{"compound": "Mg3La3NiPd2", "space_group": "P-62m", "system": "-1% biaxial strain in the (10-10) plane", "method": "GGA-PBEsol", "computed bandgap energy [eV]": 0.0}
{"compound": "TiPt8", "space_group": "I4/mmm", "system": "-3% uniaxial strain along [110], other dimensions held", "method": "MEAM (force field)", "E_strained − E_unstrained [meV/atom]": 15.64, "tension-positive uniaxial stress [GPa]": -11.34}
{"compound": "CO2", "space_group": "Fm-3m", "method": "r²SCAN+rVV10", "crystallographic density Dx [g/cm³]": 3.320, "mean distance to the closest neighbouring atom [angstrom]": 1.926, "shortest C nearest-neighbor distance [angstrom]": 1.926, "measured": "CO2 (solid, Pa-3): density 1.563 g/cm³ (dry ice)"}
{"compound": "Fe3CoNi4", "space_group": "C2/m", "method": "MACE-MPA-0 (machine-learned potential)", "lowest zone-center optical phonon frequency (negative if imaginary) [cm-1]": 133.0}
{"compound": "BaMgSi", "space_group": "P63/mmc", "method": "r²SCAN", "volume per atom [Å^3/atom]": 31, "measured": "BaMgSi (P4/nmm): volume 27.88 Å³/atom (diffraction)"}
{"compound": "CAl4Cl6O", "space_group": "R3m", "method": "HSE06+D3(BJ)", "formation enthalpy [eV/atom]": -1.0}
{"compound": "TiMo3N4", "space_group": "P2/m", "system": "+4.5% biaxial strain in the (001) plane", "method": "TPSS", "density of states N(E) averaged over approximately EF ± 0.2 eV [states/eV per atom]": 0.513}
{"compound": "Ga4SnSb2Te", "space_group": "Fmm2", "system": "Fmm2 order", "method": "LDA", "remark": "doubtful: it includes the strain energy of another functional's geometry", "total energy with respect to the I-42m-ordered phase [meV/atom]": 13.34}
{"compound": "Au6Cu2Zn", "space_group": "Fmmm", "method": "PET-OMat-S (machine-learned potential)", "B0 [GPa]": 128}
{"compound": "HfNbCoGe2", "space_group": "C2/m", "system": "-1% biaxial strain in the (001) plane", "method": "r²SCAN", "maximum distance from Ge to its first-shell neighbors [angstrom]": 2.842, "relative change in the (001) interplanar spacing [%]": 0.937}
{"compound": "Rb2CaCl2Br2", "space_group": "I4/mmm", "method": "HSE06+BSE", "lowest direct exciton binding energy [eV]": 0.903, "energy of the lowest optically active exciton [eV]": 4.940, "n at 589 nm including e–h interaction": 1.819}
{"compound": "NiGeO3", "space_group": "R-3", "method": "GGA-PBEsol", "net spin moment [μB per atom]": 0.0}
{"compound": "Cs2MoF5", "space_group": "P4/mmm", "method": "PET-OMat-S (machine-learned potential)", "B0 [GPa]": 20}
{"compound": "Hf4AlC2As", "space_group": "P-6m2", "method": "r²SCAN", "formation enthalpy [eV/atom]": -1.0}
{"compound": "BiAs3Se6", "space_group": "P21/m", "system": "+0.75% biaxial strain in the (001) plane", "method": "GW (G₀W₀@r²SCAN)", "computed direct gap Eg,dir [eV]": 1.166}
{"compound": "RhCo3", "space_group": "P-6m2", "method": "GGA-PBEsol", "remark": "doubtful: the average over energy may be far from the value at the Fermi level itself, and can even change the other way", "density of states N(E) averaged over approximately EF ± 0.2 eV [states/eV per atom]": 1.119}
{"compound": "BiAlH6", "space_group": "Fm-3m", "method": "HSE", "remark": "doubtful: it includes the strain energy of another functional's geometry", "formation enthalpy [eV/atom]": 0.3}
{"compound": "Ta2Ni2Au", "space_group": "P4/mbm", "method": "r²SCAN", "density of states N(E) averaged over approximately EF ± 0.2 eV [states/eV per atom]": 0.837}
{"compound": "TaRuFeTl", "space_group": "F-43m", "method": "optB88-vdW", "density of states N(E) averaged over approximately EF ± 0.2 eV [states/eV per atom]": 0.327, "mean magnitude of the group velocity on the Fermi surface [10⁵ m/s]": 2.109, "G_Hill [GPa]": 77.96, "VRH-averaged elastic modulus E [GPa]": 207.7, "elastic stiffness coefficient c11 [GPa]": 293.8, "elastic stiffness coefficient c12 [GPa]": 162.4}
{"compound": "VAg5Zn4", "space_group": "P4/mmm", "method": "r²SCAN+rVV10", "net spin moment [μB per atom]": 0.2}
{"compound": "BaAuLiGe2", "space_group": "I-4m2", "method": "rSCAN", "density of states N(E) averaged over approximately EF ± 0.2 eV [states/eV per atom]": 0.402}
{"compound": "AgPSe", "space_group": "Pnma", "system": "-0.8% biaxial strain in the (001) plane", "method": "GGA-PBEsol", "density of states N(E) averaged over approximately EF ± 0.4 eV [states/eV per atom]": 0.152, "E_strained − E_unstrained [meV/atom]": 0.644, "avg. in-plane stress (+ = tension) [GPa]": -0.553}
{"compound": "In4AlAs5", "space_group": "Cm", "system": "-1.5% biaxial strain in the (100) plane", "method": "r²SCAN", "volume per atom [Å^3/atom]": 27}
{"compound": "Sc4ZrZn5", "space_group": "P4/mmm", "method": "r²SCAN", "B0 [GPa]": 88}